[optB86b-vdW] low cristobalite (silicon dioxide), (100) face, slab thickness = 10.2 Å: theoretical band gap E_g = 2.14 eV; vs experimental value: bulk SiO2 (hexagonal, P3121): band gap 8.9 eV (direct)
[LDA] NaSc2AgO4 [C2/m]: theoretical band gap E_g = 2.27 eV
[HSE06@PBE] chalcopyrite magnesium silicon phosphide: theoretical band gap E_g = 2.03 eV; vs experimental value: band gap 2.34 eV (chalcopyrite, UV-vis-NIR transmittance)
[HSE06] scandium(III) telluride [R-3m], 2D slab, thickness of 3 layers: theoretical band gap E_g = 0.93 eV
[HSE06@PBE] AlGaAs2 [Cm]: theoretical band gap E_g = 1.89 eV
[PBE0@PBE] hafnium tetrachloride [P2/c]: theoretical band gap E_g = 6.20 eV
[LDA] OsNi3B4 [Pm]: theoretical band gap E_g = 0.00 eV
[HSE06@PBE] tetragonal zirconium dioxide(100) slab, slab thickness = 7.2 Å: theoretical band gap E_g = 5.35 eV; vs experimental value: bulk ZrO2 (tetragonal, P42/nmc): band gap 5.8 eV
[GLLB-SC] beta-TaNO [P21/c], (001) surface, 7.7 Å film: theoretical band gap E_g = 3.59 eV; vs experimental value: bulk TaNO (P21/c): band gap 2.5 eV
[PBEsol] InAlP2(010) slab [Pmc2_1], slab thickness = 13.8 Å: theoretical band gap E_g = 1.37 eV; vs experimental value: Al0.5In0.5P (alloy, F-43m): smallest direct gap 2.61 eV (film, 6e+17 carriers per cm³, p-type cladding layer in laser structure, photoreflectance)
[HSE06@PBE] B1 lithium chloride(110) slab, slab thickness = 5.4 Å: theoretical band gap E_g = 5.86 eV; vs experimental value: bulk LiCl (NaCl structure, Fm-3m): band gap 9.4 eV
[HSE06@PBE] Hf2SnGeO8 [Immm]: theoretical band gap E_g = 4.00 eV
[HSE06@PBE] Cs4BrCl3 [Im-3m]: theoretical band gap E_g = 6.31 eV
[PBEsol] SrCaTi2O6 [I-42m]: theoretical band gap E_g = 2.10 eV
[LAK] SnGe2S3(11-20) slab [P3m1], slab thickness = 5.8 Å: theoretical band gap E_g = 0.62 eV
[PBEsol] CdZnSe2 [Cm], (010) surface, 6.2 Å film: theoretical band gap E_g = 1.92 eV; vs experimental value: bulk CdZnSe2 (alloy, F-43m): band gap 2.1 eV (experimental value quoted from Adachi's 2009 compilation)